{"compound": "γ-Ge3N4", "space_group": "Fd-3m, no. 227", "method": "rVV10", "elastic constant C33 [GPa]": 321, "elastic constant C44 [GPa]": 202, "elastic constant C66 [GPa]": 202}
{"compound": "Li2BeF4", "space_group": "R-3, no. 148", "method": "PBE0", "formation energy [eV/atom]": -3.26, "experimental value": "formation enthalpy = -544.25 kcal/mol, or -3.3716 eV/atom (298 K)"}
{"compound": "L12 Mn3Ir", "space_group": "Pm-3m", "method": "r2SCAN0", "spin moment of Mn [μB]": 4.41, "experimental value": "ordered moment = 2.6 μB (L12 (AuCu3 type), for Mn)"}
{"compound": "CePt", "space_group": "Cmcm, no. 63", "method": "PBE+D3", "spin moment of Ce [μB]": 0.43}
{"compound": "calcite-type VBO3", "method": "DFT (PBE)", "spin moment of V [μB]": 1.59}
{"compound": "K3CdB5O10", "space_group": "P21/c, no. 14", "method": "PBE0", "remark": "it relaxed far from the starting structure", "formation energy [eV/atom]": -2.33}
{"compound": "Sm4GaSbS9", "space_group": "Aea2", "method": "HSE06 hybrid DFT", "lattice constant a [Å]": 13.662, "lattice constant b [Å]": 14.050, "lattice constant c [Å]": 14.349, "experimental value": "a = 13.64, b = 13.983, c = 14.166 Å (293 K, diffraction, on the paper's own axes)"}
{"compound": "TlAgTe2", "space_group": "I-4m2", "method": "DFT (PBE)", "volume [Å³/atom]": 30.3, "experimental value": "volume = 29.23 Å³/atom (diffraction)"}
{"compound": "rock-salt RbI", "system": "geometry optimized at the r²SCAN+rVV10 level", "method": "DD-r2SCANH with spin-orbit coupling", "theoretical band gap [eV]": 6.24, "experimental value": "band gap = 6.1 eV (rocksalt)"}
{"compound": "Li2MoO3(TeO3)", "space_group": "P21/c", "system": "on the r2SCAN structure", "method": "r2SCAN with independent particles and HSE06's gap, where absorption reaches 1 per μm", "remark": "by direct transitions alone, 0.15 eV above the indirect gap", "theoretical optical gap [eV]": 4.41}
{"compound": "SrTa2O6", "space_group": "Pnma", "method": "r2SCAN+rVV10", "lattice constant a [Å]": 11.001, "lattice constant b [Å]": 7.615, "lattice constant c [Å]": 5.603, "experimental value": "a = 11.013, b = 7.632, c = 5.621 Å (diffraction, on the paper's own axes)"}
{"compound": "Na3Li(SO4)2·6H2O", "space_group": "R3c, no. 161", "method": "revPBE+D3", "formation energy [eV/atom]": -1.37}
{"compound": "FeBr2", "space_group": "P-3m1, no. 164", "method": "DFT-LDA", "theoretical band gap [eV]": 0.00}
{"compound": "Cr3Si", "space_group": "Pm-3n", "method": "HSE06+D3", "remark": "in its own antiferromagnetic order", "net magnetic moment [μB/atom]": 0.00}
{"compound": "Mo", "method": "DFT-LDA", "lattice constant a [Å]": 3.111, "experimental value": "a = 3.147 Å (bcc, 298 K)"}
{"compound": "ZrB12", "space_group": "Fm-3m", "method": "optB86b-vdW", "elastic constant C33 [GPa]": 434, "elastic constant C44 [GPa]": 252, "elastic constant C66 [GPa]": 252, "experimental value": "C44 = 265 GPa (low-temperature measurement)"}
{"compound": "C14 TiMn2", "method": "r2SCAN+D4", "lattice constant a [Å]": 4.965, "lattice constant c [Å]": 7.881, "experimental value": "a = 4.833, c = 7.938 Å (diffraction)"}
{"compound": "ErPdBi", "space_group": "F-43m", "method": "DFT (PBEsol)", "lattice constant a [Å]": 6.582, "experimental value": "a = 6.595 Å (300 K, powder X-ray diffraction)"}
{"compound": "karrooite (MgTi2O5)", "space_group": "Cmcm, no. 63", "method": "rev-vdW-DF2", "volume [Å³/atom]": 11.5, "experimental value": "volume = 11.37 Å³/atom (diffraction)"}
{"compound": "LaCuOS", "space_group": "P4/nmm, no. 129", "method": "r2SCANh", "volume [Å³/atom]": 16.9, "experimental value": "volume = 17.00 Å³/atom (diffraction)"}
{"compound": "beta-GaS", "space_group": "P63/mmc", "method": "vdW-DF3-opt2", "longitudinal speed of sound [km/s]": 4.09, "transverse speed of sound [km/s]": 2.40, "Debye temperature [K]": 264, "experimental value": "Debye temperature = 215 K (hexagonal)"}
{"compound": "Cs2TeI6", "space_group": "Fm-3m, no. 225", "method": "SCAN", "volume [Å³/atom]": 46.0}
{"compound": "MnWO4", "space_group": "P2/c", "method": "DFT-LDA", "remark": "in its own antiferromagnetic order", "net magnetic moment [μB/atom]": 0.00}
{"compound": "KSi2P3", "space_group": "C2/c, no. 15", "method": "r2SCAN meta-GGA", "lattice constant a [Å]": 10.172, "lattice constant b [Å]": 10.172, "lattice constant c [Å]": 21.117, "cell angle β [degrees]": 96.92}
{"compound": "D8m V5Si3", "method": "rVV10", "formation energy [eV/atom]": -0.50, "experimental value": "formation enthalpy = -395 kJ/mol"}
{"compound": "rhombohedral perovskite CsGeI3", "system": "geometry optimized at the r²SCAN+rVV10 level", "method": "QSGW with the vertex", "theoretical band gap [eV]": 1.54, "experimental value": "band gap = 1.6 eV"}
{"compound": "Ba2GaSe4", "space_group": "P21/c, no. 14", "method": "DFT (PBE)", "formation energy [eV/atom]": -1.45}
{"compound": "spinel ZnFe2O4", "space_group": "Fd-3m", "method": "revPBE", "elastic constant C33 [GPa]": 198, "elastic constant C44 [GPa]": 75.2, "elastic constant C66 [GPa]": 75.2, "experimental value": "C44 = 75.9 GPa (single crystal, 0 K, ultrasound velocity)"}
{"compound": "alpha-SnS", "space_group": "Pnma", "method": "DFT-LDA", "longitudinal speed of sound [km/s]": 3.82, "transverse speed of sound [km/s]": 2.22, "Debye temperature [K]": 254, "experimental value": "longitudinal speed of sound = 3715 m/s (ultrasonic pulse echo), transverse speed of sound = 1701 m/s, or 1.701 km/s (ultrasonic pulse echo), Debye temperature = 270 K (orthorhombic, 80 K)"}
{"compound": "Ruddlesden–Popper Sr3Ti2O7", "method": "PBE0", "lattice constant a [Å]": 3.892, "lattice constant c [Å]": 20.285, "experimental value": "a = 3.903 Å"}
{"compound": "spinel ZnCr2Se4", "method": "rVV10", "net magnetic moment [μB/atom]": 0.86, "experimental value": "saturation moment per atom = 0.8571 μB (spinel, 2 K, magnetisation)"}
{"compound": "chalcopyrite AgGaSe2", "method": "rev-vdW-DF2", "elastic constant C33 [GPa]": 62.9, "elastic constant C44 [GPa]": 16.6, "elastic constant C66 [GPa]": 24.9, "experimental value": "C33 = 70.7 GPa (inelastic neutron scattering), C44 = 21.2 GPa (inelastic neutron scattering), C66 = 24.7 GPa (inelastic neutron scattering)"}